Simulation summary

* BeHg2Zn2Se5 in I-4m2, -2.4% uniaxial strain along [100]: HSE06 volume 23.9 Å³ per atom
* Ti₄CuGa in I422: PET-OMat-S (machine-learned potential) volume 16.2 Å³ per atom
* ordered In₀.₈Ga₀.₂As₀.₂Sb₀.₈ in Imm2, ε_biax = -1.2% in the (001) plane: PET-OMat-S (machine-learned potential) volume 33.4 Å³ per atom
* Pb₂CdSn₂S₅ in R3̄m: r²SCAN volume 24.5 Å³ per atom
* C14 ZrAl2 in P63/mmc: PBEsol volume 17.3 Å³ per atom
* Co2GaGe in Fm-3m, +4.5% biaxial strain in the (001) plane: PBEsol volume 12.1 Å³ per atom
* Cu₂ZnO₄ in I4₁/amd: r2SCAN+D4 volume 10.8 Å³ per atom
* Ta₆AgAu₃ in Amm2: HSE06 volume 17.5 Å³ per atom
* LiO in P4₂/mnm, under 6 GPa: r²SCAN volume 8.6 Å³ per atom; vs experimental value: LiO (P63/mmc) at ambient pressure: volume 8.47 Å³/atom (diffraction)
* Sc2Co3Ga in R-3m, -0.5% uniaxial strain along [1-100]: LDA volume 13.2 Å³ per atom
* InGe₂ in C2/m: PBEsol volume 20.7 Å³ per atom
* EuMn₂P₂ in P3̄m1: HSE06 (remark: doubtful) volume 22.2 Å³ per atom